At the r²SCAN level, the (0 0 1) facet of WRh2O6 in P42/mnm (9.0 Å film) (remark: doubtful: the gap is so narrow that the bands may be crossed or inverted) shows a calculated electronic band gap of 0.07 eV.

According to GGA-PBEsol, InPtU in P-62m has an a of 7.259 Å, a unit cell dimension c of 4.128 Å, a mass per unit volume of 14.49 g/cm³, a mean nearest-neighbour distance of 2.836 Å and a shortest interatomic distance of 2.743 Å. In the lab, it shows a = 7.413 Å (Fe2P type).

At the LDA+U level, Sn2VO6 in C2/m shows a mh* (harmonic average over directions) of 1.828 m_0 and a largest local magnetic moment (spin contribution) of 1.026 μB.

At the HSE12s level, the (1 0 0) facet of HgAg2GeTe4 in I-42m (9.5 Å film) shows a calculated minimum direct band gap of 0.710 eV.

According to r²SCAN, the (0001) facet of Te in P3121 (6.0 Å film) has a specific surface energy of 0.29 J/m^2.

According to r²SCAN, the (1 1 0) facet of Al4CuCo3 in P4/mmm (10.0 Å film) has an E_vac − EF of 4.89 eV.

At the r²SCAN level, the (1 0 0) facet of Zn2BaSb2 in P4/nmm (10.1 Å film) shows a mean nearest-neighbour distance of 2.870 Å, a film thickness t from the outermost nuclear positions of 7.937 Å and a shortest interatomic distance of 2.722 Å.

At the HISS level, the (101) surface of CdSe in P42/mnm (11.2 Å film) shows a conduction band minimum below the vacuum level of 4.06 eV. As measured, CdSe (P63mc) has an electron affinity of 4.87 eV (photoemission ionisation energy minus band gap).

According to HSE, Ga2La5 in C2/c has an electronic density of states near the Fermi level (within about 0.4 eV) of 0.875 states/eV per atom.

According to GGA-PBEsol, the (0 0 1) facet of Ca2SiO4 in C2/c (5.9 Å film) has a conduction band minimum below the vacuum level of 2.50 eV.

According to HISS, the neutral point defect V_Al (site 1 of 4) in Al7Cu in P4/mmm (32-atom cell) has an electronic density of states near the Fermi level (within about 0.4 eV) of 0.318 states/eV per atom.

According to r2SCAN+rVV10, a sheet of MoTe2 in P-6m2 (1 layer) has a me* of 0.52 m_0.

At the GGA-PBEsol level, the (0 0 1) facet of PdPS in P213 (8.7 Å film) shows an electronic density of states near the Fermi level (within about 0.2 eV) of 0.428 states/eV per atom.

At the r²SCAN level, Li substituting for Cu in Ti2TaCu6 in P6/mmm (8.33% Li) shows an electronic density of states near the Fermi level (within about 0.4 eV) of 0.533 states/eV per atom.

At the rVV10 level, a 2D sheet of W2S3Te in C2/m (2 layers) shows a conduction band minimum below the vacuum level of 3.54 eV.

According to r²SCAN, the point defect Sn_Mg in RuMgBa2O6 in Fm-3m (1 in 4) (remark: not the ground state) has an electronic density of states near the Fermi level (within about 0.4 eV) of 0.247 states/eV per atom, a degree of spin polarisation around EF of 97.56 %, a total magnetization of the cell of 10 μB and a largest local magnetic moment (spin contribution) of 1.434 μB.